At the HSE06@PBE level, the (10-10) surface of wurtzite BP (5.5 Å slab) shows an ionization energy of 5.91 eV. At the DFT (r2SCAN) level, an ultrathin sheet of W2SSe3 (Pmc21, orthorhombic) (2L) (remark: doubtful) shows an ionization energy of 5.50 eV. At the DFT (PBEsol) level, the (010) surface of In2GaAs3 (Cc, monoclinic) (6.3 Å slab) shows an ionization energy of 4.97 eV. At the DFT (PBE) level, the (010) surface of Mg2CdO3 (Immm, orthorhombic) (4.4 Å slab) shows an ionization energy of 5.00 eV. At the DFT (PBE) level, the (0001) surface of ilmenite CdSnO3 (R-3, rhombohedral) (9.9 Å slab) shows an ionization energy of 6.23 eV. According to PW91, the (11-20) surface of B2NP (R3m, rhombohedral) (5.8 Å slab) has an ionization energy of 5.30 eV. According to DFT (PBE), the (110) surface of SiSe2 (I-42d, tetragonal) (6.0 Å slab) has an ionization energy of 6.12 eV. At the PBE+D3(BJ) level, an ultrathin sheet of 3R-MoS2 (R3m, rhombohedral) (4L) (remark: doubtful) shows an ionization energy of 5.30 eV. Experiment gives MoS2 (2H monolayer, P63/mmc) an ionisation energy of 6.02 eV (monolayer, UPS). At the DFT (PBE) level, the (11-20) surface of Na2TaNbO6 (R-3) (11.0 Å film) shows an ionization energy of 6.56 eV. At the DFT (r2SCAN) level, a sheet of 2H-MoTe2 (P63/mmc) (3 layers) shows an ionization energy of 4.95 eV. Experimentally, MoTe2 (P63/mmc) has an ionisation energy of 4.9 eV ((0001) face, photoemission). According to TPSS, the (110) surface of HP3-SiS2 (7.6 Å slab) has an ionization energy of 6.85 eV. At the HSE06@PBE level, the (010) surface of Na2ZnGeO4 (C2/m, monoclinic) (6.1 Å slab) shows an ionization energy of 6.72 eV. At the PBE+D3(BJ) level, an ultrathin sheet of LaNbN2Cl2 (R3m, rhombohedral) (2L) (remark: doubtful) shows an ionization energy of 7.00 eV. At the HSEsol level, an ultrathin sheet of BAs (P63/mmc, hexagonal) (1 monolayer) shows an ionization energy of 5.26 eV. At the r2SCAN+rVV10 level, a sheet of MoO3-II (P21/m) (2 layers) shows an ionization energy of 8.86 eV. In experiments on MoO3 (Pnma), the ionisation energy is 9.5 eV. At the optB88-vdW level, a (001)-cut slab of SrS (thickness ~9 Å, Pb replacing the outermost Sr atoms) shows an ionization energy of 4.40 eV. At the HSE06@PBE level, the (010) surface of Ca2PbO4 (Pbam, orthorhombic) (14.9 Å slab) shows an ionization energy of 6.17 eV. At the WC level, the (10-10) surface of wurtzite ZnSe (P63mc, hexagonal) (6.9 Å slab) shows an ionization energy of 5.72 eV. Experiment gives ZnSe (F-43m) an ionisation energy of 6.7 eV (sum of band gap and electron affinity). According to DFT (PBE), the (100) surface of HfTiO4 (I-4m2, tetragonal) (5.9 Å slab) has an ionization energy of 6.63 eV. According to DFT (r2SCAN), the (100) surface of PbCaH4 (Pmn21, orthorhombic) (7.2 Å slab) has an ionization energy of 4.74 eV. According to PBE+SOC, a sheet of MoSeTe (P-3m1) (1 layer) (remark: doubtful) has an ionization energy of 4.65 eV. According to DFT (PBE), the (0001) surface of α-quartz SiO2 (7.4 Å slab) has an ionization energy of 8.45 eV. Experiment gives SiO2 (amorphous) an ionisation energy of 9.4 eV. According to r2SCAN+rVV10, an ultrathin sheet of SnGeBi4Te8 (C2/m, monoclinic) (1 monolayer) has an ionization energy of 5.08 eV. According to DFT (PBEsol), the (001) surface of Sc3Al2N5 (Immm, orthorhombic) (7.6 Å slab) has an ionization energy of 3.17 eV. At the DFT (LDA) level, the (100) surface of Al2SeS (Pmn21, orthorhombic) (5.6 Å slab) shows an ionization energy of 5.19 eV. According to DFT (r2SCAN), the (100) surface of Rh2O3(II)-type Al2O3 (10.6 Å slab) has an ionization energy of 6.41 eV. According to DFT (PBEsol), the (010) surface of CdZnTe2 (Cm) (8.8 Å film) has an ionization energy of 5.24 eV. At the rev-vdW-DF2 level, an ultrathin sheet of SnBiSbTe4 (R3m, rhombohedral) (2L) (remark: doubtful) shows an ionization energy of 4.93 eV. According to PBE0@PBE, the (110) surface of AlN (F-43m) (7.8 Å film) has an ionization energy of 6.79 eV. Experiment gives AlN (P63mc) an ionisation energy of 9.5 eV (air-exposed epitaxial film, unchanged after sputter and anneal, synchrotron ARUPS). According to hybrid DFT (HSE06), a (010)-cut slab of SnSiO4 (t_film ≈ 9 Å, surface ∥ parent {100}_tet) has an ionization energy of 9.08 eV. According to DFT (LDA), the (100) surface of In2GaAl2Sb5 (Imm2, orthorhombic) (6.8 Å slab) has an ionization energy of 4.96 eV. According to PBE+D3, the (100) surface of Mg2SnSiN4 (I-4, tetragonal) (9.4 Å slab) has an ionization energy of 4.92 eV.